compound; symmetry; system; functional; remark; result; expt.
hexagonal diamond silicon; P63/mmc, #194; +1% isotropic strain within the (0001) plane; r²SCAN; -; εzz (z normal to the (0001) plane) -0.296 %; -
cadmium chloride; R-3m, #166; -; PET-OMat-S+D3(BJ) (machine-learned potential); -; average volume per atom 25 Å^3/atom; volume 24.94 Å³/atom (diffraction)
L1₁-ordered PtCu; -; (0001) in-plane biaxial strain of +3%, no out-of-plane cell relaxation; PET-MAD-S 1.6 (machine-learned potential); -; "strain-induced change in total energy 33.18 meV atom⁻¹; average in-plane normal stress (+ tensile, − compressive) 12.07 GPa"; -
Pt2Al3; P-3m1, #164; -; PBEsol; -; "electronic density of states near the Fermi level (within about 0.2 eV) 0.178 states/eV per atom; direction-averaged Drude plasma frequency 5.434 eV; Drude plasma frequency for light polarized in the basal plane 5.926 eV; intraband plasma frequency ωp (E ∥ c) 4.284 eV; direction-averaged ρλ 17.10 10⁻¹⁶ Ω m²; resistivity–mean free path product in the basal plane 14.37 10⁻¹⁶ Ω m²"; -
Ti2NbRu3; P4/mmm; -; PBE; -; average volume per atom 15 Å^3/atom; -
C15 HfZn2; Fd-3m; +1.6% biaxial strain in the (001) plane, other dimensions held; PBEsol; -; "electronic density of states near the Fermi level (within about 0.2 eV) 1.136 states/eV per atom; direction-averaged Drude plasma frequency 3.908 eV; Drude plasma frequency for light polarized in the basal plane 4.007 eV; intraband plasma frequency ωp (E ∥ c) 3.700 eV; direction-averaged ρλ 9.364 10⁻¹⁶ Ω m²; resistivity–mean free path product in the basal plane 8.694 10⁻¹⁶ Ω m²"; -
SnSi3; Fmm2; +1% biaxial strain in the (001) plane; GFN1-xTB (tight binding); -; average volume per atom 26 Å^3/atom; -
ruthenium disulfide; P42/mnm, #136; -; r2SCAN+D3(BJ); -; average volume per atom 17 Å^3/atom; RuS2 (Pa-3): volume 14.72 Å³/atom (diffraction)
Ta3V; Fm-3m, #225; -; PBEsol; -; average volume per atom 17 Å^3/atom; -
GaAlN2; R3m, #160; -; PBE+D3(BJ); -; calculated smallest valence-to-conduction band gap at the same k-point 2.724 eV; -
KF; Fm-3m; -; PBEsol; -; "Voigt-Reuss-Hill Poisson ratio ν_VRH 0.272; longitudinal wave speed cL in a polycrystal 4.756 km s⁻¹; transverse sound velocity vt of the polycrystalline aggregate 2.661 km s⁻¹; θD from elastic constants 333.3 K"; Poisson's ratio 0.275 (NaCl structure, polycrystal, 298 K, Voigt-Reuss-Hill average of single-crystal constants, from single-crystal elastic constants), longitudinal speed of sound 4.64 km/s (at 298 K), transverse speed of sound 2.55 km/s (rock salt, polycrystal), Debye temperature 336 K (from elastic constants at 4.2 K)
TiVB2; P4/mmm, #123; -; PBEsol; -; "direction-averaged ρλ 8.506 10⁻¹⁶ Ω m²; resistivity–mean free path product in the basal plane 8.573 10⁻¹⁶ Ω m²; ρλ along the c-axis 8.376 10⁻¹⁶ Ω m²; Voigt-Reuss-Hill Poisson ratio ν_VRH 0.260; longitudinal wave speed cL in a polycrystal 8.834 km s⁻¹; transverse sound velocity vt of the polycrystalline aggregate 5.028 km s⁻¹"; -
ZnO; F-43m; -; revTPSS; -; ΔE relative to the WZ phase 8.83 meV atom⁻¹; -
BSb; F-43m; -; PET-OMAD-S (machine-learned potential); -; "Voigt–Reuss–Hill shear modulus 70.95 GPa; aggregate Young's modulus Y (VRH) 171.8 GPa; single-crystal elastic constant C11 167.8 GPa; single-crystal elastic constant C12 64.51 GPa; single-crystal elastic constant C44 87.74 GPa; highest Γ-point phonon frequency of the simulation cell 627.7 1/cm"; -
half-Heusler LiMgP; F-43m; -; PBEsol; without LO-TO splitting; highest-frequency Γ mode without LO–TO splitting 348 1/cm; -
InGaSb2N4; I-4, #82; -; PET-OMAD-S (machine-learned potential); -; average volume per atom 16 Å^3/atom; -